Relaxed structures from a DFT study of interstitial Ti in Bi2Te3 (R-3m)

They can include metastable forms and reference structures, such as a clean host or a free molecule. Learned potentials proposed many of the starting structures, and made any amorphous part.

A periodic cell (Bi20Te30Ti, charge +4), relaxed in r2SCAN+rVV10 with forces of up to 0.11 eV/Å left:
51
Lattice="-10.9873 3.8061 0 -2.1975 6.3435 -10.4599 -2.1975 -8.8809 -10.4599" pbc="T T T"
Bi -13.182 -0.034 -18.872
Bi -8.78 -0.054 -18.803
Te -13.227 2.49 -17.161
Te -6.631 -1.352 -17.082
Te -11.018 -1.308 -17.075
Te -13.193 -2.52 -14.325
Te -8.822 -2.494 -14.317
Te -4.394 -2.452 -14.334
Te -11.021 1.279 -14.344
Te -13.143 5.082 -14.286
Te -6.607 1.432 -14.197
Te -8.646 5.037 -14.235
Bi -6.609 -3.746 -12.606
Bi -13.268 -0.003 -12.633
Bi -8.936 -0.04 -12.555
Bi -11.002 3.714 -12.591
Bi -11.026 -3.786 -12.522
Bi -4.343 -0.001 -12.505
Bi -13.086 7.491 -12.48
Bi -6.539 3.828 -12.195
Te -4.439 -5.154 -10.549
Te -8.781 -5.08 -10.504
Te -11.026 -1.256 -10.458
Te -6.648 -1.255 -10.542
Te -13.179 2.54 -10.543
Te -10.969 6.307 -10.478
Te -8.815 2.506 -10.398
Te -4.366 2.484 -10.396
Te -2.243 6.336 -10.436
Te -6.574 6.399 -10.392
Bi -4.469 -2.622 -8.738
Bi -2.279 -6.528 -8.486
Bi -8.894 -2.443 -8.435
Bi -6.679 1.247 -8.434
Bi -2.06 1.285 -8.375
Bi -11.016 1.323 -8.328
Bi -4.404 5.004 -8.335
Bi -8.726 5.054 -8.301
Te -6.574 -3.77 -6.673
Te -2.384 -3.791 -6.709
Te -4.399 -0.159 -6.73
Te -8.856 -0.033 -6.634
Te -6.615 3.697 -6.604
Te -2.195 3.74 -6.62
Te -10.972 3.771 -6.587
Ti -4.41 -2.49 -5.209
Te -4.388 2.598 -3.856
Te -2.207 -1.337 -3.817
Te -8.772 2.561 -3.77
Bi -2.24 1.288 -2.146
Bi -6.537 1.447 -1.986

A periodic cell (Bi20Te30Ti, charge +2, atomic moments summing to 1.6 μB), relaxed in r2SCAN+rVV10:
51
Lattice="-10.9873 3.8061 0 -2.1975 6.3435 -10.4599 -2.1975 -8.8809 -10.4599" pbc="T T T"
Bi -13.168 -0.022 -18.879
Bi -8.774 -0.035 -18.843
Te -13.222 2.513 -17.154
Te -11 -1.292 -17.095
Te -6.614 -1.309 -17.088
Te -13.169 -2.512 -14.289
Te -8.802 -2.482 -14.295
Te -4.383 -2.461 -14.297
Te -11.005 1.307 -14.32
Te -13.142 5.103 -14.285
Te -6.583 1.382 -14.154
Te -8.684 5.08 -14.176
Bi -6.601 -3.764 -12.582
Bi -13.228 0.007 -12.591
Bi -10.992 3.759 -12.561
Bi -11 -3.783 -12.505
Bi -8.894 -0.01 -12.533
Bi -4.331 0.019 -12.482
Bi -13.106 7.543 -12.503
Bi -6.545 3.846 -12.255
Te -8.771 -5.07 -10.479
Te -4.416 -5.126 -10.54
Te -11.008 -1.258 -10.46
Te -6.638 -1.234 -10.535
Te -13.155 2.539 -10.509
Te -10.959 6.334 -10.464
Te -8.812 2.538 -10.416
Te -4.343 2.507 -10.391
Te -2.211 6.339 -10.448
Te -6.564 6.395 -10.386
Bi -4.438 -2.577 -8.673
Bi -2.254 -6.465 -8.472
Bi -8.861 -2.467 -8.423
Bi -10.974 1.317 -8.363
Bi -6.649 1.252 -8.442
Bi -2.087 1.281 -8.394
Bi -4.379 5.034 -8.343
Bi -8.738 5.07 -8.335
Te -2.297 -3.81 -6.752
Te -4.395 -0.113 -6.776
Te -6.6 -3.787 -6.69
Te -8.824 -0.029 -6.639
Te -6.597 3.731 -6.629
Te -10.964 3.77 -6.609
Te -2.18 3.751 -6.628
Ti -4.393 -2.538 -5.235
Te -2.185 -1.289 -3.776
Te -8.747 2.565 -3.772
Te -4.368 2.581 -3.84
Bi -2.209 1.304 -2.084
Bi -6.529 1.392 -1.995

A periodic cell (Bi20Te30Ti, atomic moments summing to 1.6 μB), relaxed in r2SCAN+rVV10 with forces of up to 0.24 eV/Å left:
51
Lattice="-10.9873 3.8061 0 -2.1975 6.3435 -10.4599 -2.1975 -8.8809 -10.4599" pbc="T T T"
Bi -13.171 -0.026 -18.892
Bi -8.772 -0.038 -18.894
Te -10.997 -1.289 -17.126
Te -6.61 -1.309 -17.123
Te -13.21 2.482 -17.148
Te -8.903 2.448 -16.999
Te -13.177 -2.519 -14.298
Te -8.768 -2.468 -14.271
Te -4.382 -2.482 -14.257
Te -6.564 1.353 -14.256
Te -13.148 5.059 -14.254
Te -11.004 1.307 -14.229
Te -8.729 5.086 -14.219
Bi -13.204 7.572 -12.584
Bi -11.002 -3.784 -12.536
Bi -6.591 -3.772 -12.522
Bi -13.203 -0.022 -12.549
Bi -8.803 0.006 -12.488
Bi -4.364 0.017 -12.466
Bi -6.532 3.875 -12.476
Bi -11.025 3.766 -12.436
Te -4.403 -5.16 -10.536
Te -8.782 -5.061 -10.472
Te -10.977 -1.279 -10.475
Te -2.215 -1.291 -10.457
Te -11.012 6.359 -10.495
Te -6.59 -1.239 -10.433
Te -4.366 2.519 -10.431
Te -8.78 2.557 -10.45
Te -6.582 6.38 -10.431
Bi -2.206 -6.457 -8.465
Bi -4.371 -2.693 -8.369
Bi -8.784 -2.525 -8.382
Bi -6.568 1.226 -8.403
Bi -10.93 1.275 -8.438
Bi -2.189 1.265 -8.358
Bi -8.777 5.073 -8.389
Bi -4.389 5.051 -8.397
Te -2.135 -3.93 -6.703
Te -10.985 3.737 -6.653
Te -6.617 3.784 -6.67
Te -2.191 3.796 -6.653
Te -8.795 -0.037 -6.641
Te -4.428 0.243 -6.483
Ti -4.44 -2.448 -5.476
Te -2.175 -1.284 -3.971
Te -8.762 2.572 -3.809
Te -4.382 2.638 -3.812
Bi -6.579 1.356 -2.037
Bi -2.233 1.357 -2.032
Te -10.987 3.783 -0.043

A periodic cell (Bi20Te30Ti, atomic moments summing to 3 μB), relaxed in r2SCAN+rVV10:
51
Lattice="-10.9873 3.8061 0 -2.1975 6.3435 -10.4599 -2.1975 -8.8809 -10.4599" pbc="T T T"
Te -4.404 -2.533 -20.915
Bi -8.778 -0.054 -18.86
Bi -13.179 -0.014 -18.883
Te -13.216 2.514 -17.154
Te -10.996 -1.285 -17.109
Te -6.616 -1.304 -17.098
Te -13.17 -2.52 -14.279
Te -8.794 -2.484 -14.285
Te -4.388 -2.468 -14.275
Te -11.012 1.324 -14.302
Te -6.569 1.299 -14.253
Te -13.161 5.121 -14.267
Te -8.726 5.067 -14.211
Bi -6.599 -3.777 -12.555
Bi -13.207 0.001 -12.572
Bi -10.988 -3.788 -12.504
Bi -8.846 0.015 -12.531
Bi -4.368 0.036 -12.484
Bi -11.02 3.768 -12.507
Bi -13.15 7.582 -12.515
Bi -6.547 3.874 -12.384
Te -8.773 -5.077 -10.476
Te -4.415 -5.101 -10.515
Te -10.998 -1.262 -10.464
Te -6.629 -1.24 -10.507
Te -13.164 2.54 -10.488
Te -10.973 6.339 -10.464
Te -8.799 2.539 -10.437
Te -4.348 2.514 -10.413
Te -6.565 6.369 -10.41
Bi -4.425 -2.613 -8.529
Bi -2.241 -6.427 -8.449
Bi -8.822 -2.505 -8.425
Bi -6.605 1.227 -8.431
Bi -10.946 1.312 -8.415
Bi -2.142 1.256 -8.386
Bi -4.384 5.046 -8.366
Bi -8.766 5.078 -8.357
Te -2.237 -3.816 -6.716
Te -8.809 -0.048 -6.659
Te -6.595 3.74 -6.651
Te -6.59 -3.81 -6.609
Te -4.409 0 -6.63
Te -10.96 3.753 -6.623
Te -2.183 3.76 -6.641
Ti -4.401 -2.539 -5.265
Te -2.21 -1.274 -3.871
Te -8.75 2.562 -3.776
Te -4.362 2.581 -3.831
Bi -2.205 1.323 -2.071
Bi -6.542 1.345 -2.027

A periodic cell (Bi20Te30Ti, charge -2), relaxed in r2SCAN+rVV10:
51
Lattice="-10.9873 3.8061 0 -2.1975 6.3435 -10.4599 -2.1975 -8.8809 -10.4599" pbc="T T T"
Bi -13.179 -0.017 -18.865
Bi -8.752 -0.037 -18.873
Te -10.975 -1.27 -17.109
Te -6.594 -1.311 -17.1
Te -13.232 2.528 -17.148
Te -8.822 2.527 -16.877
Te -6.529 1.26 -14.471
Te -13.184 -2.534 -14.28
Te -8.782 -2.464 -14.304
Te -4.409 -2.476 -14.288
Te -11.055 1.368 -14.32
Te -13.166 5.132 -14.255
Bi -13.215 0.004 -12.559
Bi -8.793 0.033 -12.566
Bi -6.512 3.966 -12.552
Bi -10.985 -3.789 -12.519
Bi -6.6 -3.771 -12.539
Bi -4.422 0.079 -12.501
Bi -11.004 3.773 -12.485
Bi -13.185 7.602 -12.512
Te -4.428 -5.126 -10.553
Te -2.203 -8.862 -10.452
Te -8.774 -5.096 -10.474
Te -10.959 -1.262 -10.508
Te -6.634 -1.228 -10.499
Te -8.75 2.561 -10.478
Te -2.233 -1.293 -10.45
Te -4.343 2.499 -10.425
Te -11.01 6.337 -10.421
Te -6.553 6.392 -10.374
Bi -2.234 -6.396 -8.448
Bi -4.463 -2.69 -8.365
Bi -8.785 -2.525 -8.417
Bi -6.559 1.189 -8.427
Bi -2.186 1.242 -8.359
Bi -10.967 1.298 -8.439
Bi -4.38 5.038 -8.385
Bi -8.755 5.068 -8.366
Te -8.805 -0.057 -6.671
Te -2.196 -3.855 -6.597
Te -10.915 3.704 -6.603
Te -6.577 3.741 -6.639
Te -2.201 3.734 -6.616
Te -4.455 0.04 -6.441
Ti -4.394 -2.526 -5.252
Te -2.166 -1.25 -4.048
Te -6.586 -1.235 -3.877
Te -8.737 2.546 -3.777
Te -4.385 2.578 -3.83
Bi -6.549 1.316 -2.026
Bi -2.226 1.312 -2.049

A periodic cell (Bi20Te30Ti, charge -2, atomic moments summing to 1.6 μB), relaxed in r2SCAN+rVV10:
51
Lattice="-10.9873 3.8061 0 -2.1975 6.3435 -10.4599 -2.1975 -8.8809 -10.4599" pbc="T T T"
Bi -13.178 -0.021 -18.877
Bi -8.758 0.008 -18.87
Te -13.225 2.528 -17.158
Te -10.965 -1.265 -17.107
Te -6.601 -1.287 -17.094
Te -8.799 2.553 -16.856
Te -13.198 -2.541 -14.282
Te -8.796 -2.469 -14.307
Te -4.401 -2.464 -14.294
Te -6.559 1.297 -14.322
Te -11.045 1.356 -14.332
Te -13.171 5.145 -14.27
Bi -6.605 -3.794 -12.572
Bi -13.195 -0.01 -12.579
Bi -10.986 -3.781 -12.509
Bi -8.815 0.033 -12.528
Bi -4.389 0.062 -12.498
Bi -11.025 3.766 -12.501
Bi -6.515 4 -12.456
Bi -13.185 7.627 -12.517
Te -4.425 -5.158 -10.584
Te -8.771 -5.092 -10.478
Te -10.979 -1.268 -10.488
Te -2.208 -1.291 -10.454
Te -6.628 -1.245 -10.517
Te -8.774 2.562 -10.473
Te -2.205 -8.859 -10.448
Te -4.351 2.514 -10.405
Te -10.992 6.345 -10.438
Te -6.553 6.423 -10.345
Bi -4.463 -2.739 -8.466
Bi -2.247 -6.367 -8.437
Bi -8.786 -2.55 -8.411
Bi -6.592 1.204 -8.424
Bi -2.168 1.238 -8.395
Bi -10.944 1.309 -8.424
Bi -4.377 5.064 -8.354
Bi -8.774 5.086 -8.349
Te -8.802 -0.07 -6.654
Te -2.209 -3.805 -6.613
Te -4.422 -0.017 -6.593
Te -10.925 3.721 -6.594
Te -6.582 3.732 -6.634
Te -2.185 3.744 -6.623
Ti -4.395 -2.536 -5.244
Te -2.188 -1.286 -4.073
Te -6.569 -1.271 -3.85
Te -8.743 2.552 -3.766
Te -4.378 2.559 -3.835
Bi -2.221 1.263 -2.058
Bi -6.537 1.295 -2.03

A periodic cell (Bi20Te30Ti, charge -4), relaxed in r2SCAN+rVV10:
51
Lattice="-10.9873 3.8061 0 -2.1975 6.3435 -10.4599 -2.1975 -8.8809 -10.4599" pbc="T T T"
Bi -13.233 -0.076 -18.868
Bi -8.787 0.141 -18.923
Te -13.264 2.561 -17.295
Te -6.613 -1.214 -17.205
Te -10.986 -1.263 -17.143
Te -4.494 -2.474 -14.474
Te -11.063 1.417 -14.472
Te -13.206 -2.595 -14.402
Te -8.843 -2.513 -14.422
Te -6.672 1.399 -14.389
Te -13.089 5.114 -14.3
Te -8.821 5.099 -14.25
Bi -13.236 0.042 -12.789
Bi -8.863 0.012 -12.696
Bi -4.448 0.029 -12.694
Bi -6.673 -3.713 -12.609
Bi -11.023 -3.749 -12.54
Bi -10.934 3.761 -12.512
Bi -13.077 7.501 -12.495
Bi -6.645 3.734 -12.382
Te -2.304 -1.395 -10.803
Te -6.764 -1.186 -10.776
Te -11.075 -1.236 -10.681
Te -4.431 -4.907 -10.558
Te -4.447 2.528 -10.597
Te -8.821 -5.053 -10.516
Te -8.789 2.471 -10.465
Te -6.532 6.308 -10.386
Te -10.996 6.21 -10.342
Bi -2.246 -6.32 -8.612
Bi -8.816 -2.456 -8.523
Bi -4.246 -1.927 -8.444
Bi -6.118 0.766 -8.389
Bi -11.278 1.376 -8.445
Bi -2.462 0.827 -8.292
Bi -8.733 4.998 -8.299
Bi -4.388 4.997 -8.307
Te -6.611 -3.685 -6.82
Te -8.761 0.003 -6.849
Te -6.533 3.662 -6.686
Te -2.184 3.697 -6.659
Te -2.077 -4.016 -6.466
Ti -2.058 -1.264 -6.461
Te -10.64 3.73 -6.157
Te -4.359 0.217 -5.86
Te -8.652 2.447 -3.735
Te -4.404 2.591 -3.703
Te -2.134 -1.249 -3.643
Bi -6.604 1.182 -1.93
Bi -2.198 1.456 -1.919
Te -10.974 3.81 -0.024

A periodic cell (Bi20Te30Ti, charge -3, atomic moments summing to 0.8 μB), relaxed in r2SCAN+rVV10:
51
Lattice="-10.9873 3.8061 0 -2.1975 6.3435 -10.4599 -2.1975 -8.8809 -10.4599" pbc="T T T"
Bi -13.224 -0.072 -18.869
Bi -8.782 0.141 -18.926
Te -13.261 2.554 -17.287
Te -6.616 -1.225 -17.213
Te -10.98 -1.25 -17.148
Te -4.486 -2.479 -14.474
Te -13.202 -2.565 -14.393
Te -8.837 -2.501 -14.427
Te -11.051 1.418 -14.443
Te -6.662 1.393 -14.379
Te -13.096 5.102 -14.319
Te -8.794 5.097 -14.234
Bi -13.239 0.051 -12.764
Bi -8.858 0.013 -12.69
Bi -4.447 0.012 -12.698
Bi -11.015 -3.75 -12.559
Bi -6.677 -3.705 -12.62
Bi -10.937 3.761 -12.498
Bi -13.075 7.464 -12.51
Bi -6.65 3.726 -12.372
Te -2.294 -1.389 -10.76
Te -6.745 -1.207 -10.761
Te -11.069 -1.24 -10.666
Te -4.426 -4.913 -10.558
Te -4.42 2.499 -10.557
Te -8.819 -5.041 -10.524
Te -8.794 2.465 -10.459
Te -6.547 6.308 -10.393
Te -10.996 6.224 -10.348
Bi -2.247 -6.392 -8.649
Bi -8.818 -2.467 -8.529
Bi -4.293 -1.944 -8.442
Bi -6.167 0.771 -8.384
Bi -2.385 0.837 -8.35
Bi -11.23 1.35 -8.415
Bi -8.723 5.012 -8.305
Bi -4.395 4.987 -8.313
Te -6.592 -3.666 -6.826
Te -8.762 -0.007 -6.812
Te -6.547 3.669 -6.681
Te -2.188 3.688 -6.677
Te -2.11 -4.007 -6.541
Ti -2.086 -1.274 -6.406
Te -10.726 3.82 -6.155
Te -4.34 0.253 -5.883
Te -8.677 2.458 -3.76
Te -4.402 2.591 -3.723
Te -2.148 -1.258 -3.611
Bi -6.591 1.202 -1.943
Bi -2.199 1.473 -1.924
Te -10.979 3.808 -0.03

A periodic cell (Bi20Te30Ti, charge -3, atomic moments summing to 2.2 μB), relaxed in r2SCAN+rVV10:
51
Lattice="-10.9873 3.8061 0 -2.1975 6.3435 -10.4599 -2.1975 -8.8809 -10.4599" pbc="T T T"
Bi -13.224 -0.071 -18.877
Bi -8.768 0.15 -18.934
Te -13.259 2.547 -17.283
Te -10.978 -1.264 -17.17
Te -6.636 -1.225 -17.209
Te -4.483 -2.46 -14.454
Te -11.064 1.441 -14.454
Te -13.206 -2.575 -14.412
Te -8.846 -2.502 -14.416
Te -6.655 1.382 -14.387
Te -13.076 5.103 -14.28
Te -8.776 5.117 -14.224
Bi -13.223 0.083 -12.752
Bi -8.872 0.024 -12.684
Bi -4.418 0.01 -12.668
Bi -11.027 -3.765 -12.585
Bi -6.674 -3.713 -12.6
Bi -10.921 3.764 -12.481
Bi -13.082 7.478 -12.477
Bi -6.626 3.71 -12.405
Te -2.262 -1.36 -10.754
Te -6.775 -1.189 -10.78
Te -11.075 -1.217 -10.637
Te -8.826 -5.035 -10.526
Te -4.417 -4.905 -10.55
Te -4.408 2.497 -10.521
Te -8.803 2.441 -10.448
Te -10.997 6.239 -10.367
Te -6.561 6.329 -10.429
Bi -2.248 -6.375 -8.621
Bi -8.821 -2.519 -8.534
Bi -4.284 -1.917 -8.462
Bi -6.153 0.701 -8.395
Bi -11.112 1.207 -8.363
Bi -8.67 5.02 -8.395
Bi -2.374 0.969 -8.279
Bi -4.419 5.004 -8.328
Te -6.584 -3.662 -6.825
Te -8.746 -0.065 -6.777
Te -6.562 3.715 -6.685
Te -2.206 3.757 -6.64
Te -2.12 -4.085 -6.478
Ti -2.206 -1.35 -6.355
Te -10.764 3.702 -6.383
Te -4.342 0.294 -5.883
Te -8.712 2.5 -3.777
Te -4.41 2.615 -3.725
Te -2.153 -1.269 -3.582
Bi -6.614 1.214 -1.963
Bi -2.174 1.485 -1.958
Te -10.99 3.82 -0.039

A periodic cell (Bi20Te30Ti, charge -1, atomic moments summing to 0.8 μB), relaxed in r2SCAN+rVV10 with forces of up to 0.13 eV/Å left:
51
Lattice="-10.9873 3.8061 0 -2.1975 6.3435 -10.4599 -2.1975 -8.8809 -10.4599" pbc="T T T"
Bi -13.161 -0.021 -18.907
Bi -8.771 -0.012 -18.885
Te -13.224 2.495 -17.166
Te -10.977 -1.272 -17.143
Te -6.614 -1.311 -17.137
Te -8.85 2.55 -16.941
Te -13.159 -2.547 -14.29
Te -8.762 -2.47 -14.265
Te -4.394 -2.504 -14.257
Te -6.551 1.377 -14.265
Te -8.714 5.028 -14.308
Te -11.008 1.313 -14.247
Te -13.145 5.082 -14.241
Bi -10.973 -3.792 -12.531
Bi -6.588 -3.771 -12.505
Bi -13.22 -0.028 -12.545
Bi -8.781 0.042 -12.51
Bi -4.381 0.037 -12.49
Bi -11.009 3.746 -12.458
Bi -13.184 7.581 -12.549
Bi -6.529 3.968 -12.416
Te -4.412 -5.17 -10.563
Te -8.768 -5.098 -10.487
Te -10.969 -1.286 -10.485
Te -2.217 -1.309 -10.488
Te -11.024 6.343 -10.482
Te -6.6 -1.235 -10.444
Te -4.376 2.508 -10.443
Te -8.77 2.553 -10.448
Te -6.576 6.4 -10.399
Bi -2.228 -6.441 -8.466
Bi -4.392 -2.684 -8.351
Bi -8.779 -2.555 -8.428
Bi -6.575 1.196 -8.396
Bi -10.971 1.262 -8.432
Bi -4.395 5.045 -8.401
Bi -8.768 5.064 -8.378
Bi -2.207 1.266 -8.35
Te -2.18 -3.902 -6.651
Te -8.817 -0.064 -6.675
Te -10.991 3.73 -6.66
Te -6.617 3.774 -6.666
Te -2.182 3.774 -6.658
Te -4.443 0.248 -6.386
Ti -4.432 -2.386 -5.486
Te -2.197 -1.277 -3.971
Te -8.745 2.54 -3.799
Te -4.386 2.605 -3.808
Bi -6.556 1.304 -2.071
Bi -2.23 1.338 -2.041
Te -10.99 3.795 -0.02

A periodic cell (Bi20Te30Ti, charge -1, atomic moments summing to 2.2 μB), relaxed in r2SCAN+rVV10 with forces of up to 0.11 eV/Å left:
51
Lattice="-10.9873 3.8061 0 -2.1975 6.3435 -10.4599 -2.1975 -8.8809 -10.4599" pbc="T T T"
Bi -13.178 -0.012 -18.886
Bi -8.775 -0.037 -18.883
Te -13.225 2.494 -17.154
Te -10.987 -1.292 -17.117
Te -6.611 -1.306 -17.12
Te -8.874 2.474 -17.034
Te -13.168 -2.519 -14.295
Te -8.764 -2.453 -14.284
Te -4.385 -2.486 -14.269
Te -6.561 1.406 -14.277
Te -11 1.32 -14.243
Te -13.135 5.081 -14.234
Te -8.689 5.054 -14.229
Bi -13.192 7.576 -12.561
Bi -10.987 -3.784 -12.539
Bi -6.593 -3.797 -12.536
Bi -13.212 -0.005 -12.541
Bi -8.795 0.02 -12.499
Bi -4.379 0.006 -12.48
Bi -11.009 3.757 -12.438
Bi -6.512 3.878 -12.43
Te -4.409 -5.184 -10.575
Te -13.18 -5.068 -10.473
Te -8.778 -5.069 -10.482
Te -10.981 -1.269 -10.487
Te -2.214 -1.294 -10.455
Te -11 6.35 -10.474
Te -6.587 -1.263 -10.435
Te -8.782 2.542 -10.432
Te -4.348 2.51 -10.421
Te -6.587 6.378 -10.416
Bi -2.224 -6.43 -8.473
Bi -4.378 -2.723 -8.409
Bi -8.794 -2.509 -8.408
Bi -6.567 1.218 -8.397
Bi -10.972 1.287 -8.405
Bi -8.798 5.072 -8.381
Bi -4.388 5.05 -8.404
Bi -2.185 1.261 -8.34
Te -6.603 3.767 -6.671
Te -2.193 3.802 -6.659
Te -2.156 -3.916 -6.632
Te -8.8 -0.052 -6.641
Te -10.998 3.727 -6.622
Te -4.425 0.235 -6.447
Ti -4.44 -2.407 -5.534
Te -2.243 -1.295 -3.977
Te -8.756 2.56 -3.803
Te -4.374 2.605 -3.837
Bi -6.567 1.342 -2.052
Bi -2.224 1.343 -2.055

A periodic cell (Bi20Te30Ti, charge +1, atomic moments summing to 2.3 μB), relaxed in r2SCAN+rVV10:
51
Lattice="-10.9873 3.8061 0 -2.1975 6.3435 -10.4599 -2.1975 -8.8809 -10.4599" pbc="T T T"
Bi -13.172 -0.022 -18.882
Bi -8.769 -0.035 -18.86
Te -10.995 -1.287 -17.109
Te -6.61 -1.323 -17.108
Te -13.219 2.508 -17.15
Te -8.823 2.522 -17.07
Te -13.171 -2.519 -14.278
Te -8.793 -2.479 -14.283
Te -4.381 -2.479 -14.282
Te -11.008 1.318 -14.297
Te -13.156 5.11 -14.273
Te -6.565 1.306 -14.24
Te -8.726 5.088 -14.191
Bi -6.597 -3.765 -12.553
Bi -13.222 0.002 -12.571
Bi -10.995 -3.783 -12.501
Bi -8.859 -0.003 -12.534
Bi -4.35 0.03 -12.478
Bi -11.02 3.773 -12.524
Bi -13.14 7.574 -12.506
Bi -6.564 3.844 -12.39
Te -8.775 -5.07 -10.463
Te -4.413 -5.103 -10.515
Te -10.992 -1.265 -10.456
Te -6.628 -1.232 -10.505
Te -13.169 2.528 -10.493
Te -10.978 6.341 -10.468
Te -2.205 6.34 -10.464
Te -8.8 2.547 -10.435
Te -4.352 2.506 -10.422
Te -6.566 6.371 -10.409
Bi -2.231 -6.445 -8.455
Bi -4.419 -2.573 -8.54
Bi -8.827 -2.497 -8.421
Bi -6.632 1.241 -8.449
Bi -10.948 1.303 -8.403
Bi -2.122 1.274 -8.392
Bi -4.382 5.035 -8.369
Bi -8.746 5.072 -8.354
Te -2.254 -3.818 -6.74
Te -8.813 -0.034 -6.652
Te -4.416 -0.033 -6.691
Te -6.598 3.745 -6.644
Te -2.187 3.747 -6.637
Te -10.963 3.756 -6.628
Ti -4.39 -2.535 -5.237
Te -2.158 -1.249 -3.856
Te -8.747 2.57 -3.775
Te -4.372 2.596 -3.817
Bi -2.213 1.306 -2.066
Bi -6.552 1.368 -2.011

A periodic cell (Bi20Te30Ti, charge +3, atomic moments summing to 0.9 μB), relaxed in r2SCAN+rVV10:
51
Lattice="-10.9873 3.8061 0 -2.1975 6.3435 -10.4599 -2.1975 -8.8809 -10.4599" pbc="T T T"
Bi -13.18 -0.031 -18.879
Bi -8.78 -0.044 -18.821
Te -13.235 2.504 -17.161
Te -11.012 -1.296 -17.087
Te -6.623 -1.326 -17.084
Te -13.184 -2.535 -14.308
Te -8.817 -2.495 -14.303
Te -4.402 -2.468 -14.308
Te -11.015 1.287 -14.341
Te -13.155 5.088 -14.297
Te -6.601 1.402 -14.17
Te -8.666 5.064 -14.182
Bi -6.612 -3.769 -12.591
Bi -13.257 -0.012 -12.619
Bi -11.009 3.731 -12.594
Bi -11.019 -3.794 -12.512
Bi -8.925 -0.032 -12.544
Bi -4.333 0.001 -12.475
Bi -13.099 7.506 -12.495
Bi -6.574 3.837 -12.213
Te -4.43 -5.147 -10.553
Te -8.781 -5.08 -10.488
Te -11.024 -1.266 -10.46
Te -6.652 -1.248 -10.542
Te -13.167 2.535 -10.533
Te -10.978 6.319 -10.474
Te -8.832 2.518 -10.403
Te -4.359 2.493 -10.391
Te -2.232 6.329 -10.447
Te -6.583 6.394 -10.378
Bi -4.442 -2.605 -8.721
Bi -2.275 -6.514 -8.501
Bi -6.681 1.244 -8.46
Bi -8.894 -2.452 -8.431
Bi -2.085 1.278 -8.388
Bi -10.999 1.315 -8.338
Bi -4.398 5.02 -8.342
Bi -8.739 5.062 -8.312
Te -4.412 -0.15 -6.768
Te -6.593 -3.77 -6.689
Te -2.346 -3.822 -6.75
Te -8.846 -0.032 -6.634
Te -6.608 3.711 -6.629
Te -2.194 3.742 -6.629
Te -10.983 3.763 -6.595
Ti -4.409 -2.533 -5.237
Te -4.389 2.578 -3.851
Te -2.219 -1.326 -3.788
Te -8.765 2.554 -3.773
Bi -2.235 1.282 -2.123
Bi -6.541 1.419 -1.973

A periodic cell (Bi20Te30Ti, charge +2, atomic moments summing to 1.6 μB), relaxed in r2SCAN+rVV10 with forces of up to 0.11 eV/Å left:
51
Lattice="-10.9873 3.8061 0 -2.1975 6.3435 -10.4599 -2.1975 -8.8809 -10.4599" pbc="T T T"
Bi -13.205 -0.13 -18.939
Bi -8.821 0.05 -18.889
Te -10.988 -1.317 -17.162
Te -6.568 -1.269 -17.163
Te -13.233 2.509 -17.247
Te -8.782 2.49 -17.108
Ti -4.351 -0.017 -15.709
Te -13.137 -2.481 -14.31
Te -8.769 -2.521 -14.33
Te -10.907 1.275 -14.297
Te -8.713 5.088 -14.255
Te -4.346 -2.457 -14.18
Te -6.462 1.265 -14.194
Te -13.117 5.032 -14.248
Bi -10.993 -3.817 -12.595
Bi -8.749 -0.055 -12.579
Bi -13.157 7.624 -12.557
Bi -6.656 -3.824 -12.549
Bi -13.088 0.004 -12.503
Bi -10.871 3.728 -12.515
Bi -6.496 3.914 -12.477
Bi -4.307 0.025 -12.279
Te -8.771 -5.087 -10.474
Te -4.402 -5.057 -10.533
Te -10.915 -1.283 -10.518
Te -8.72 2.505 -10.477
Te -10.963 6.314 -10.471
Te -6.536 6.332 -10.492
Te -6.569 -1.289 -10.427
Te -13.097 2.49 -10.407
Te -4.34 2.573 -10.406
Bi -2.191 -6.397 -8.69
Bi -4.405 -2.567 -8.445
Bi -8.729 -2.508 -8.385
Bi -2.147 1.217 -8.362
Bi -10.841 1.258 -8.405
Bi -8.737 5.038 -8.433
Bi -4.345 5.028 -8.392
Bi -6.508 1.247 -8.346
Te -2.156 -3.924 -6.773
Te -10.935 3.74 -6.65
Te -8.729 -0.057 -6.615
Te -4.358 -0.086 -6.636
Te -2.184 3.746 -6.638
Te -6.572 3.765 -6.646
Te -2.129 -1.234 -3.852
Te -8.741 2.548 -3.844
Te -4.37 2.576 -3.848
Bi -6.568 1.274 -2.064
Bi -2.172 1.298 -2.136
Te -10.972 3.733 -0.088

A periodic cell (Bi20Te30Ti, charge +1, atomic moments summing to 2.3 μB), relaxed in r2SCAN+rVV10 with forces of up to 0.16 eV/Å left:
51
Lattice="-10.9873 3.8061 0 -2.1975 6.3435 -10.4599 -2.1975 -8.8809 -10.4599" pbc="T T T"
Te -15.367 1.25 -20.861
Bi -8.769 -0.078 -18.793
Bi -13.14 -0.026 -18.766
Te -10.987 -1.358 -17.056
Te -8.799 2.427 -17.067
Te -6.584 -1.365 -17.046
Te -13.178 2.487 -17.049
Te -13.184 5.106 -14.253
Te -13.134 -2.524 -14.17
Te -8.757 -2.522 -14.218
Te -4.365 -2.537 -14.216
Te -10.987 1.283 -14.229
Te -6.565 1.298 -14.229
Te -8.76 5.003 -14.234
Bi -6.592 -3.792 -12.454
Bi -8.782 0.006 -12.498
Bi -4.409 -0.016 -12.516
Bi -11.05 3.768 -12.49
Bi -13.21 7.563 -12.477
Bi -10.934 -3.727 -12.398
Bi -13.181 -0.004 -12.44
Bi -6.551 3.801 -12.437
Te -6.592 -1.327 -10.457
Te -8.825 2.543 -10.46
Te -4.382 2.513 -10.452
Te -8.754 -5.066 -10.358
Te -4.393 -5.087 -10.379
Te -10.962 -1.281 -10.393
Te -2.195 -1.287 -10.39
Te -10.998 6.317 -10.39
Te -6.564 6.283 -10.398
Bi -6.638 1.201 -8.527
Bi -2.181 -6.388 -8.351
Bi -4.415 -2.655 -8.372
Bi -8.758 -2.628 -8.369
Bi -2.181 1.287 -8.36
Bi -8.84 5.031 -8.393
Bi -11.019 1.29 -8.345
Bi -4.326 5.04 -8.35
Te -4.491 0.004 -6.669
Te -6.612 3.679 -6.674
Te -2.218 -3.856 -6.61
Te -8.777 -0.015 -6.585
Te -2.164 3.749 -6.585
Te -11.031 3.77 -6.603
Ti -6.558 1.256 -4.998
Te -2.172 -1.238 -3.76
Te -4.319 2.568 -3.791
Te -8.775 2.584 -3.697
Bi -2.15 1.216 -1.987
Bi -6.585 1.273 -1.927
